Simulation summary

With PBEsol+DMFT, we obtain for Co₂GeLaSi (space group I4mm) a theoretical band gap of 0.00 eV.

Calculations on SrTaO3 (space group Imma) with DFT (PBEsol) yield a formation enthalpy of -2.96 eV/atom.

Calculations on Rb2Pt (space group Fm-3m) with hybrid DFT (HSE06) yield a theoretical band gap of 2.36 eV.

Calculations on Br₄InKRb₂ (space group P2/m) (uniaxially strained by -1% along [001]) with DFT (PBEsol) yield an atomic volume of 37.3 Å³ per atom.

With OFR2, we obtain for CaZn₂ (space group Imma) a density of states within about 0.2 eV of the Fermi energy of 0.505 states/eV per atom.

With BLYP, we obtain for lanthanum aluminum germanide (LaAlGe) (space group P6/mmm) (remark: doubtful: it includes the strain energy of another functional's geometry) a formation enthalpy of -0.59 eV/atom.

With DFT (PBEsol), we obtain for AsAuCa (space group P6̄m2) (uniaxially strained by +1.5% along [11̄00]) a density of states within about 0.2 eV of the Fermi energy of 0.295 states/eV per atom, a Fermi-surface average of v_F of 4.531 10⁵ m/s, an elastic strain energy of 1.377 meV/atom and a uniaxial stress σ (positive in tension) of 1.316 GPa.

With hybrid DFT (HSE06), we obtain for As₂B₃Sb (space group P3m1) a theoretical band gap of 1.31 eV.

With DFT-LDA, we obtain for GaKS₄Si (space group I4̄) a B_0 of 29 GPa.

Calculations on LaZnSi (space group Imma) with HISS yield a theoretical band gap of 0.00 eV.

With HSE03+SOC, we obtain for AgAu (space group P4/nmm) a theoretical band gap of 0.00 eV.

With r²SCAN+D3(BJ)-ATM, we obtain for HfIn₆Mg₂Zr₃ (space group I4mm) (remark: doubtful: the cell and its end members may not have kept one structure) an excess enthalpy over a mechanical mixture of P4/mmm MgHf₂In₃ and P4/mmm MgZr₂In₃ of 0.224 meV/atom.

With DFT (r2SCAN), we obtain for BGa₂P₃ (space group Imm2) a formation enthalpy of -0.38 eV/atom.

With PET-OMat-S (machine-learned potential), we obtain for Zn3PI3 (space group Pm) (-3.6% uniaxial strain along [100], other dimensions held) an elastic strain energy of 7.441 meV/atom and a uniaxial stress σ (positive in tension) of -2.201 GPa.

With DFT (r2SCAN), we obtain for Mg₄N₆NbTa (space group Cm) a static dielectric constant ε_0 of 9.8.

With DFT (r2SCAN), we obtain for Ag₂AlInS₂Se₂ (space group P1) a wavenumber of the lowest-lying optical phonon at the Brillouin zone centre (negative if imaginary) of 29.05 cm^-1.

Calculations on GeSi2 (space group P-3m1) (+1% biaxial strain in the (0001) plane, other dimensions held) with GW (G0W0 from HSE06) yield a theoretical band gap of 1.24 eV.

Calculations on S₄SnV (space group P2/m) with rVV10 yield a density ρ of 3.948 g/cm3, an average nearest-neighbor distance of 2.443 Å, a unit-cell parameter a of 5.562 Å, a b-axis length of 3.525 Å, a c-axis lattice parameter of 6.392 Å and a conventional-cell β of 90.79 deg.

Calculations on MoNb₂Zn (space group P4/mmm) (uniaxially strained by -2.25% along [110]) with hybrid DFT (HSE06) yield a theoretical band gap of 0.00 eV.

Calculations on magnesium tin nitride (MgSnN₂) (space group I4̄2d) with DFT (r2SCAN) yield an electron effective mass m* of 0.17 m_0.

With HSE03, we obtain for C₄HfMoSi₂ (space group P3m1) (-1% isotropic strain within the (0001) plane) a theoretical band gap of 0.00 eV.

With DFT (r2SCAN), we obtain for chalcopyrite magnesium silicon phosphide (uniaxially strained by +2% along [100]) a c-axis lattice parameter of 10.04 Å, a density ρ of 2.274 g/cm3, an average nearest-neighbor distance of 2.326 Å, a shortest bond length from Si to its first coordination sphere of 2.249 Å, a maximum first-shell bond length around silicon of 2.255 Å and an average lateral strain of -0.751 %. In experiments on unstrained MgSiP2 (chalcopyrite, I-42d), a = 5.72, c = 10.12 Å (298 K) and the density is 2.3 g/cm³ (298 K, X-ray).

Calculations on wurtzite mercury telluride (space group P6₃mc) with DFT (r2SCAN) yield a wavenumber of the lowest-lying optical phonon at the Brillouin zone centre (negative if imaginary) of 17.21 cm^-1 and a lattice contribution to the c-axis thermal conductivity at room temperature of 0.887 W m⁻¹ K⁻¹. As measured, HgTe (sphalerite, F-43m) has a thermal conductivity of 2 W/(m K) (300 K).

With DFT (r2SCAN), we obtain for Ni₂SbZn (space group Fm3̄m) (lattice fixed to that of MgNi₂Sb) a wavenumber of the lowest-lying optical phonon at the Brillouin zone centre (negative if imaginary) of 92.23 cm^-1.

Calculations on Ca₂SSe (space group R3̄m) (uniaxially strained by +1.5% along [0001]) with DFT (r2SCAN) yield an average lateral strain of -0.373 %.

Calculations on MnPtBr6 (space group R-3) with DFT (PBEsol) (remark: not the ground state) yield a hole effective mass (harmonic mean over directions) of 1.151 m_0, a G_Hill of 17.80 GPa, an E_VRH of 44.98 GPa, a c11 of 47.78 GPa, a c12 of 12.98 GPa and a c13 of 28.05 GPa.

Calculations on C54 titanium digermanide (space group Fddd) (+1% isotropic strain within the (001) plane) with DFT (PBEsol) yield an atomic volume of 15.7 Å³ per atom. In experiments on unstrained TiGe2 (Fddd), the volume is 15.97 Å³/atom (diffraction).

With DFT (PBEsol), we obtain for K2CdBr2Cl2 (space group C2/m) (-0.75% biaxial strain in the (001) plane) a theoretical direct gap E_g,dir of 3.507 eV.

With DFT (r2SCAN), we obtain for AgCo₂Ru (space group P3m1) (P = 6 GPa) a (V − V_0)/V_0 of -2.947 %.

With hybrid DFT (HSE06), we obtain for BiCsNa₂ (space group Pmmn) (P = 3 GPa) an atomic volume of 30.3 Å³ per atom.

With DFT-LDA, we obtain for calcium peroxide (CaO₂) (space group C2/c) (-1.5% isotropic strain within the (001) plane) a theoretical band gap of 2.84 eV.

With DFT (r2SCAN), we obtain for Hf₂PtZr (space group P4/mmm) a theoretical band gap of 0.00 eV.